First-principles data

Formula; Symmetry; Case; Theory; Result; measured
LaCsP2O7; P4/mmm; -; DFT (PBEsol); mean density of states in a window of roughly ±0.4 eV centred on E_F 0.065 states/eV per atom; -
MnMg6LiO8; P4/mmm; biaxially strained by +1% in the (100) plane; DFT (PBEsol); "mean density of states in a window of roughly ±0.4 eV centred on E_F 0.045 states/eV per atom; largest local spin magnetic moment μ_spin 3.179 μ_B; energy difference ΔE with respect to the unstrained lattice 1.689 meV per atom; mean in-plane normal stress in the tension-positive convention 2.892 GPa"; -
ordered Ta0.25Nb0.75Se2; P2/m; -; DFT (PBE); mean density of states in a window of roughly ±0.4 eV centred on E_F 0.637 states/eV per atom; -
Ni11Ge2Te4; P4mm; -; DFT-LDA; mean density of states in a window of roughly ±0.4 eV centred on E_F 0.724 states/eV per atom; -
In4B4As3Sb5; Pmm2; under uniaxial strain of +1.5% in the [100] direction, other dimensions fixed; DFT (PBEsol); "mean density of states in a window of roughly ±0.4 eV centred on E_F 0.197 states/eV per atom; energy difference ΔE with respect to the unstrained lattice 1.222 meV per atom; tension-positive uniaxial stress 1.304 GPa"; -
CrZr10Sb5; I422; -; DFT (PBEsol); mean density of states in a window of roughly ±0.4 eV centred on E_F 0.840 states/eV per atom; -
NiPtCd2Al8; P2/m; +1.5% biaxial strain in the (001) plane; r2SCAN meta-GGA; mean density of states in a window of roughly ±0.4 eV centred on E_F 0.296 states/eV per atom; -
Ir2CoRuSi8; P2/m; ε_[010] = +3%, uniaxial; DFT (PBEsol); mean density of states in a window of roughly ±0.4 eV centred on E_F 0.444 states/eV per atom; -
VTa2C3; C2/c; [100]–[010] shear strain: +2.25%; DFT (PBE); mean density of states in a window of roughly ±0.4 eV centred on E_F 0.436 states/eV per atom; -
ordered TiV2Ta0.5Nb0.5Si4; Amm2; ε_[100] = -2.4%, uniaxial; DFT-LDA; mean density of states in a window of roughly ±0.4 eV centred on E_F 0.631 states/eV per atom; -
PtW3S2Se6; P3m1; -; PBE+D3(BJ); mean density of states in a window of roughly ±0.4 eV centred on E_F 0.232 states/eV per atom; -
CrAu4; I4/m; spins alternating (110) planes; DFT (PBE); "mean density of states in a window of roughly ±0.4 eV centred on E_F 0.451 states/eV per atom; largest local spin magnetic moment μ_spin 3.564 μ_B; energy difference ΔE relative to the ferromagnetically initialised solution -57.64 meV per Cr atom"; CrAu4 (Au4X structure, I4/m): ordered moment 3.2 μB (for Cr, literature magnetic measurement)
Ta2NbN3; Pmm2; +3% uniaxial strain along [010]; DFT (PBE); mean density of states in a window of roughly ±0.4 eV centred on E_F 0.120 states/eV per atom; -
Al2Pt3Co3; Fmmm; (001)-layered antiferromagnetic order; DFT (PBE); "mean density of states in a window of roughly ±0.4 eV centred on E_F 1.089 states/eV per atom; largest local spin magnetic moment μ_spin 1.200 μ_B"; -
WTaN2; Pmm2; Pmm2 configuration, 33% heteroatomic pairs; optB86b-vdW; mean density of states in a window of roughly ±0.4 eV centred on E_F 0.378 states/eV per atom; -
ordered NbW0.5Mo0.5S4; Pmm2; biaxially strained by +3% in the (010) plane; r2SCAN meta-GGA; mean density of states in a window of roughly ±0.4 eV centred on E_F 0.365 states/eV per atom; -
RuHfSr2O6; P4/mbm; -; DFT-LDA; mean density of states in a window of roughly ±0.4 eV centred on E_F 0.360 states/eV per atom; -
SbB2N3; Cmcm; -; rev-vdW-DF2; mean density of states in a window of roughly ±0.4 eV centred on E_F 0.298 states/eV per atom; -
TiTaSe4; P-3m1; -; DFT-LDA; mean density of states in a window of roughly ±0.4 eV centred on E_F 0.593 states/eV per atom; -
FeMnP; P4/nmm; -; DFT (PBEsol); "mean density of states in a window of roughly ±0.4 eV centred on E_F 0.790 states/eV per atom; largest local spin magnetic moment μ_spin 2.419 μ_B"; FeMnP (Pnma): ordered moment 2.6 μB (for Mn)
Co3InN; Pm-3m; spins ferromagnetic; r2SCAN meta-GGA; "mean density of states in a window of roughly ±0.4 eV centred on E_F 0.407 states/eV per atom; spin polarization P close to the Fermi level -52.76 %; largest local spin magnetic moment μ_spin 1.107 μ_B"; -
Fe7CoB4; Cmm2; -; DFT (PBEsol); "mean density of states in a window of roughly ±0.4 eV centred on E_F 0.865 states/eV per atom; spin polarization P close to the Fermi level -10.96 %; largest local spin magnetic moment μ_spin 1.810 μ_B"; -
ZrSi; Cmmm; initial space group Cmmm; DFT-LDA; mean density of states in a window of roughly ±0.4 eV centred on E_F 0.517 states/eV per atom; -
HfZr5N6; C2/m; +0.75% biaxial strain in the (010) plane; DFT (PBEsol); "mean density of states in a window of roughly ±0.4 eV centred on E_F 0.310 states/eV per atom; energy difference ΔE with respect to the unstrained lattice 2.013 meV per atom; mean in-plane normal stress in the tension-positive convention 3.862 GPa"; -